[PBEsol] RuCo [R-3m], (11-20) surface, 5.2 Å film (remark: not the ground state): E_vac − E_F = 4.6 eV
[PBE] Fe2Ni, (10-10) film, about 10 Å thick ({211} on the underlying cubic axes), with Ru for the outermost Fe: density of electronic states g(E) within roughly 0.2 eV on either side of the Fermi level = 1.427 states/eV per atom, spin polarisation in the vicinity of the Fermi level = -7.40 %, maximum site-projected spin moment = 2.346 μB
[PBEsol] SnSi3O8 [Immm], neutral Si vacancy (V_Si) (site 1 of 2), supercell size: 36 atoms (remark: doubtful: the moment doesn't fit the electron count, so bands are partly filled on this k-mesh): theoretical largest spacing between adjacent energy levels near the Fermi level = 3.414 eV, theoretical electronic gap between occupied and empty levels = 0.000 eV
[r2SCAN] MnP-type PdSi [Pnma], (100) surface plane, 11.2 Å thin film (remark: doubtful: it includes the strain energy of another functional's geometry): γ_surf = 1.7 J/m2
[PBEsol] HFeSe2 [Pnnm], +0.8% biaxial strain in the (001) plane, indexed on the ordered cell (remark: doubtful: the average over energy may be far from the value at the Fermi level itself, and can even change the other way): density of electronic states g(E) within roughly 0.4 eV on either side of the Fermi level = 0.610 states/eV per atom, spin polarisation in the vicinity of the Fermi level = -10.38 %
[PBE+D3] Au4Ag [C2/m], (001) surface plane, 12.3 Å thin film (remark: doubtful: it includes the strain energy of another functional's geometry): γ_surf = 1.6 J/m2
[r2SCAN] NiFe [P-6m2], (11-20) surface, 7.4 Å film: theoretical band gap = 0.0 eV
[r²SCAN+D3(BJ)] WSTe [R3m]: theoretical band gap = 0.7 eV
[PBE0] TiSe2O6 [P2_1/c]: theoretical largest spacing between adjacent energy levels near the Fermi level = 4.698 eV, theoretical electronic gap between occupied and empty levels = 4.698 eV
[PBEsol] L12 Pd3Au [Pm-3m], (111) surface, 6.8 Å film: density of electronic states g(E) within roughly 0.2 eV on either side of the Fermi level = 1.618 states/eV per atom
[PBE] Al3GaPN3 [P6_3mc]: density = 3.556 g/cc, ⟨d_NN⟩ = 1.984 Å, length of lattice vector a = 6.714 Å, c-axis length = 5.350 Å, average distance from N to its 4 nearest neighbors = 1.966 Å, average distance from P to its 4 nearest neighbors = 2.289 Å
[LDA] K2PtH4 [I4/mmm], (100) surface, 5.7 Å film: electron affinity (EA) = 1.9 eV
[PBE+D3(BJ)] Pt3Se4S2 [R3], sheet, 1 layer: theoretical minimum direct band gap = 1.608 eV
[PET-MAD-S 1.6 (machine-learned potential)] ZrPtSi2 [Pmn2_1], (100) surface plane, 4.1 Å thin film: γ_surf = 1.4 J/m2
[PBEsol] MnP-type NiSi [Pnma], (100) surface plane, 7.6 Å thin film (remark: doubtful: the average over energy may be far from the value at the Fermi level itself, and can even change the other way): density of electronic states g(E) within roughly 0.2 eV on either side of the Fermi level = 0.565 states/eV per atom
[r2SCAN] ThWB4 [Cmmm], Ba substituting for Th, 1 in 4: energy of substitution = 3.3 eV
[PBEsol] LaP5 [P2_1/m]: length of lattice vector a = 4.630 Å, cell length b = 9.609 Å, c-axis length = 5.634 Å; vs experimental value: a = 4.885, b = 9.673, c = 5.577 Å (diffraction, on the paper's own axes)
[PET-OMat-S+D3(BJ) (machine-learned potential)] Ga4Te3S [P3m1]: heat of formation = -0.4 eV/atom
[HSE06@PBE] wurtzite AlN [P6_3mc], (10-10) surface plane, 16.2 Å thin film: theoretical minimum direct band gap = 4.164 eV; vs experimental value: bulk AlN (P63mc): band gap = 6.28 eV
[PBE] MgCd2Te3 [P3m1], (11-20) surface plane, 9.3 Å thin film: ionization potential (IP) = 5.5 eV
[HSE06@PBE] TlF-I, two-dimensional (2D) nanosheet, 1-layer: theoretical band gap = 4.6 eV
[PBEsol] In2GaSb3 [P3m1]: softest optical mode frequency at q = 0 (negative if unstable) = 32.16 cm^-1
[r2SCAN] LaIrSi3 [I4mm], Al-on-Si substitution (Al_Si) (5-fold site), 16.7% Al doping: length of lattice vector a = 4.313 Å, c-axis length = 9.922 Å, ⟨d⟩ from the doped site to its 5 NNs = 2.642 Å, relative change in volume per atom = 1.677 %
[PET-OMat-S+D3(BJ) (machine-learned potential)] CdZnS2 [P3m1], (11-20) surface plane, 7.9 Å thin film: γ_surf = 0.5 J/m2